Calculated properties

We ran DFT-PBEsol on monoclinic FeCoPdNi (space group P2/m) (-0.5% biaxial strain in the (001) plane) and found that its volume is 11.8 Å³ per atom.
We ran PET-OMat-S (machine-learned potential) on cubic Tl2RhF6 (space group Fm-3m) (-1% uniaxial strain along [110]) and found that its volume is 18.5 Å³ per atom.
We ran DFT-PBEsol on monoclinic TaNi7 (space group C2/m) (spins ferromagnetic) and found that its volume is 11.1 Å³ per atom.
When orthorhombic C4H12Si (space group Pnma) is calculated with CHGNet 0.3.0+D3(BJ) (machine-learned potential), the volume is 7.7 Å³ per atom.
We ran MACE-MPA-0 (machine-learned potential) on tetragonal CsRbIrCl4Br2 (space group I-4m2) and found that its volume is 33.3 Å³ per atom.
When Ta4CrW3N4 (space group I4mm) (-1.5% biaxial strain in the (001) plane) is calculated with DFT-HSE06, the volume is 11.8 Å³ per atom.
When cubic IrBiS (space group P213) (-3.6% uniaxial strain along [001]) is calculated with DFT-PBEsol, the volume is 18.9 Å³ per atom.
We ran N12 on chalcopyrite ZnSnAs2 (+0.75% biaxial strain in the (001) plane) and found that its volume is 25.2 Å³ per atom. In the lab, unstrained ZnSnAs2 (I-42d) shows a volume of 25.04 Å³/atom (diffraction).
When SrWF6 (space group Fm-3m) is calculated with DFT-PBEsol, the volume is 20.6 Å³ per atom.
We ran MACE-MPA-0 (machine-learned potential) on trigonal Co2AlSn2 (space group P-3m1) and found that its volume is 16.1 Å³ per atom.
When trigonal ScInPbCl6 (space group P312) (+0.5% uniaxial strain along [0001]) is calculated with DFT-HSE06, the volume is 33.2 Å³ per atom.
We ran DFT-r2SCAN on CoTe (space group I-4m2) and found that its volume is 22.2 Å³ per atom.